First-principles data

TiVWCo (space group Imm2); DFT-HSE06; volume: 13.6 Å³ per atom
layered perovskite VSr2O4; rMS-RPBEl; volume: 13.6 Å³ per atom [expt.: volume = 13.22 Å³/atom (diffraction)]
NbRh3 (space group Pm-3m), -3% biaxial strain in the (110) plane; HSE12; volume: 13.6 Å³ per atom [expt.: unstrained NbRh3 (Pm-3m): volume = 14.43 Å³/atom (diffraction)]
2H-CuAlO2 (space group P63/mmc), -1.5% uniaxial strain along [1-100]; DFT-PBEsol; volume: 9.8 Å³ per atom [expt.: unstrained CuAlO2 (P63/mmc): volume = 9.99 Å³/atom (diffraction)]
RuOF (space group P3m1, No. 156); r²SCAN+rVV10; volume: 11.7 Å³ per atom
Ga2NAs (space group P3m1, No. 156), biaxially strained by +1% in the (11-20) plane; DFT-HSE06; volume: 16.9 Å³ per atom
ZnSn (space group C2/m); DFT-HSE06; volume: 21.9 Å³ per atom
cubic perovskite YbCsCl3, under uniaxial strain of +1.6% in the [110] direction; DFT-r2SCAN; volume: 31.9 Å³ per atom
CuLa3SiSe7 (space group P6_3, No. 173); DFT-r2SCAN; volume: 25.7 Å³ per atom
CaSr2SbBr2Cl (space group P4/mmm, No. 123); rev-vdW-DF2; volume: 35.4 Å³ per atom
Ir4S3OCl4 (space group P3m1, No. 156); rVV10; volume: 19.1 Å³ per atom
Al2PAs (space group Pmc2_1, No. 26), under uniaxial strain of +1.5% in the [100] direction; DFT-r2SCAN; volume: 21.8 Å³ per atom
wurtzite CdTe (space group P63mc); r²SCAN0; volume: 34.8 Å³ per atom [expt.: CdTe (F-43m): volume = 34.01 Å³/atom (diffraction)]
Sc3Ru2Tl (space group P4/mmm); r²SCAN+SOC; volume: 18.4 Å³ per atom
Mo2BaK2O8 (space group R-3m, No. 166), under uniaxial strain of +1% in the [1-100] direction; MACE-MPA-0+D3(BJ) (machine-learned potential); volume: 17.9 Å³ per atom
TiNbAu (space group P4/nmm), +2.4% uniaxial strain along [100]; MS1; volume: 17.1 Å³ per atom
SrLaIr (space group P3m1); DFT-r2SCAN; volume: 36.3 Å³ per atom
Pt2Cu5Ni (space group I4/mmm), +2% biaxial strain in the (100) plane; DFT-HSE06; volume: 12.9 Å³ per atom
SrLa2SnO6 (space group R3); MACE-MPA-0 (machine-learned potential); volume: 16.3 Å³ per atom
AlGa4PAs4 (space group R3m, No. 160), biaxially strained by -2.25% in the (0001) plane; GFN1-xTB (tight binding); volume: 22.5 Å³ per atom
Al5GaP5As (space group Cm, No. 8), biaxially strained by -1% in the (001) plane; DFT-PBEsol; volume: 20.5 Å³ per atom
Ta (space group Im-3m), -0.5% biaxial strain in the (111) plane; EAM (force field); volume: 17.9 Å³ per atom [expt.: unstrained Ta (Im-3m): volume = 18.06 Å³/atom (diffraction)]
CrNb6 (space group C2/m, No. 12), under uniaxial strain of +1% in the [100] direction; DFT-PBEsol; volume: 16.7 Å³ per atom
Mg2ScPd3 (space group P4/mmm), +1.5% uniaxial strain along [110]; PET-OMAD-S (machine-learned potential); volume: 16.3 Å³ per atom
AlPtO4 (space group Cmmm, No. 65); DFT-PBEsol; volume: 9.9 Å³ per atom
SnZrTe4 (space group P2/m, No. 10); rev-vdW-DF2; volume: 32.9 Å³ per atom
RhPS (space group P2_13, No. 198); DFT-HSE06; volume: 14.9 Å³ per atom
Ni4Pt (space group I4/m, No. 87); DFT-PBEsol; volume: 11.4 Å³ per atom
SnHfGe2O8 (space group I-4, No. 82); BEEF-vdW; volume: 10.8 Å³ per atom
HfGeSi2O8 (space group Immm, No. 71); MS2; volume: 9.3 Å³ per atom
IrPdMg2 (space group Fm-3m); vdW-DF2; volume: 16.5 Å³ per atom
AlN (space group Fm-3m); PBEsol+D3; volume: 8.2 Å³ per atom [expt.: AlN (P63mc): volume = 10.43 Å³/atom (diffraction)]